optB88-vdW gives B1 CaS a Poisson's ratio (Hill average) of 0.215, a longitudinal speed of sound in a polycrystal of 6.760 km/s, a transverse speed of sound in a polycrystal of 4.074 km/s and an elastic Debye temperature of 470.6 K.
DFT-PBEsol predicts that IrP3 (Im-3) (on the lattice of IrAs3) has a Poisson's ratio (Hill average) of 0.065, a longitudinal speed of sound in a polycrystal of 5.567 km/s, a transverse speed of sound in a polycrystal of 3.798 km/s and an elastic Debye temperature of 461.1 K.
PBE+D3(BJ) gives GaP (cell parameters taken from GaAs) a Poisson's ratio (Hill average) of 0.117, a longitudinal speed of sound in a polycrystal of 5.355 km/s, a transverse speed of sound in a polycrystal of 3.527 km/s and an elastic Debye temperature of 404.9 K. In experiments on unstrained GaP (F-43m), the Poisson's ratio is 0.244 (isotropic average of measured elastic constants), the longitudinal speed of sound is 6.33 km/s, the transverse speed of sound is 3.75 km/s and the Debye temperature is 446 K (300 K).
DFT-PBEsol predicts that SnS2 (I-42d) (remark: doubtful) has a Poisson's ratio (Hill average) of 0.254.
DFT-PBEsol predicts that cubic Li3Bi (Fm-3m) has a Poisson's ratio (Hill average) of 0.191.
DFT-PBEsol predicts that cubic perovskite SrHfO3 has a Poisson's ratio (Hill average) of 0.250, a longitudinal speed of sound in a polycrystal of 6.462 km/s, a transverse speed of sound in a polycrystal of 3.731 km/s and an elastic Debye temperature of 514.9 K. In experiments on SrHfO3 (orthorhombic perovskite, Pnma), the longitudinal speed of sound is 6118 m/s (ceramic, 298 K, 91% dense, ultrasonic pulse-echo), the transverse speed of sound is 3531 m/s (ceramic, 298 K, 91% dense, ultrasonic pulse-echo) and the Debye temperature is 490 K (ceramic, from elastic constants, 91% dense, ultrasonic pulse-echo).
DFT-PBE gives rock salt CsCl (Fm-3m) a Poisson's ratio (Hill average) of 0.287, a longitudinal speed of sound in a polycrystal of 2.557 km/s, a transverse speed of sound in a polycrystal of 1.397 km/s and an elastic Debye temperature of 131.1 K. Measurements on CsCl (CsCl structure, Pm-3m) find a longitudinal speed of sound of 2.839 km/s (polycrystal, derived from elastic constants and density, VRH average) and a transverse speed of sound of 1.585 km/s (polycrystal, derived from elastic constants and density, VRH average). Measurements on CsCl (CsCl type, Pm-3m) find a Poisson's ratio of 0.266 (298 K, Hill average from single-crystal constants, ultrasonic pulse) and a Debye temperature of 160.5 K (298 K, from elastic constants, Hill average from single-crystal constants).
DFT-PBEsol predicts that CsBr (Pm-3m) (cell parameters taken from CsCl) has a Poisson's ratio (Hill average) of 0.275, a longitudinal speed of sound in a polycrystal of 3.088 km/s, a transverse speed of sound in a polycrystal of 1.720 km/s and an elastic Debye temperature of 176.7 K. When unstrained CsBr (CsCl structure, Pm-3m) is measured, the Poisson's ratio is 0.266 (polycrystal, 298 K, Voigt-Reuss-Hill average of single-crystal constants, from single-crystal elastic constants). When unstrained CsBr (CsCl type, Pm-3m) is measured, the longitudinal speed of sound is 2.491 km/s (single crystal, 286 K, Hill average of single-crystal constants, ultrasonic pulse) and the transverse speed of sound is 1.413 km/s (single crystal, 286 K, Hill average of single-crystal constants, ultrasonic pulse). When unstrained CsBr (Pm-3m) is measured, the Debye temperature is 136 K (from elastic constants).
DFT-PBEsol gives Hf3VC4 (Pm-3m) a Poisson's ratio (Hill average) of 0.207, a longitudinal speed of sound in a polycrystal of 6.694 km/s, a transverse speed of sound in a polycrystal of 4.066 km/s and an elastic Debye temperature of 591.9 K.
rVV10 gives diamond (C) a Poisson's ratio (Hill average) of 0.071, a Vickers hardness (empirical estimate) of 77.40 GPa, a longitudinal speed of sound in a polycrystal of 17.89 km/s, a transverse speed of sound in a polycrystal of 12.16 km/s and an elastic Debye temperature of 2203 K. Experimentally, it has a Poisson's ratio of 0.07 (diamond, 298 K), a Knoop hardness of 7000 kgf/mm² (diamond, natural), a longitudinal speed of sound of 17.5 km/s (diamond), a transverse speed of sound of 12.8 km/s (diamond) and a Debye temperature of 1860 K (diamond, approximate).
DFT-PBE predicts that α-Sn (Fd-3m) has a Poisson's ratio (Hill average) of 0.247, a Vickers hardness (empirical estimate) of 3.144 GPa, a longitudinal speed of sound in a polycrystal of 3.421 km/s, a transverse speed of sound in a polycrystal of 1.983 km/s and an elastic Debye temperature of 196.2 K. Experiment gives Sn (Fd-3m) a Debye temperature of 210 K (gray). Experiment gives Sn (I41/amd) a Poisson's ratio of 0.33 (293 K, annealed), a Vickers hardness of 7 kgf/mm² (microhardness) and a transverse speed of sound of 1.7 km/s (isotropic). Experiment gives Sn (white, I41/amd) a longitudinal speed of sound of 3.3 km/s (298 K).
BLYP predicts that YF3 (Pm-3m) has a Poisson's ratio (Hill average) of 0.324.
rigid-ion Morse (force field) gives cubic BaSnO3 (Pm-3m) (started as P4mm) a Poisson's ratio (Hill average) of 0.251, a longitudinal speed of sound in a polycrystal of 6.207 km/s, a transverse speed of sound in a polycrystal of 3.581 km/s and an elastic Debye temperature of 490.7 K. As measured, it has a Poisson's ratio of 0.22 (ceramic, 298 K, 95% dense, derived from measured E and G), a longitudinal speed of sound of 6373 m/s (cubic, ceramic, ultrasonic pulse-echo), a transverse speed of sound of 3.81 km/s (at 95% of the theoretical density, at room temperature, by ultrasonic pulse-echo, on a sintered polycrystal) and a Debye temperature of 522 K (polycrystal, 95% dense, from elastic constants, ultrasonic pulse-echo sound speeds).
DFT-r2SCAN predicts that InP has a Poisson's ratio (Hill average) of 0.262, a Vickers hardness (empirical estimate) of 5.262 GPa, a longitudinal speed of sound in a polycrystal of 4.791 km/s, a transverse speed of sound in a polycrystal of 2.722 km/s and an elastic Debye temperature of 305.1 K. In the lab, it shows a Poisson's ratio of 0.36, a microindentation hardness of 4.1 GPa, a longitudinal speed of sound of 4.99 km/s, a transverse speed of sound of 3.1 km/s and a Debye temperature of 321 K.
rSCAN gives half-Heusler LiZnAs a Poisson's ratio (Hill average) of 0.194, a longitudinal speed of sound in a polycrystal of 5.097 km/s, a transverse speed of sound in a polycrystal of 3.140 km/s and an elastic Debye temperature of 399.7 K.
DFT-PBEsol predicts that cubic perovskite CsSrF3 has a Poisson's ratio (Hill average) of 0.287, a longitudinal speed of sound in a polycrystal of 4.144 km/s, a transverse speed of sound in a polycrystal of 2.266 km/s and an elastic Debye temperature of 271.4 K.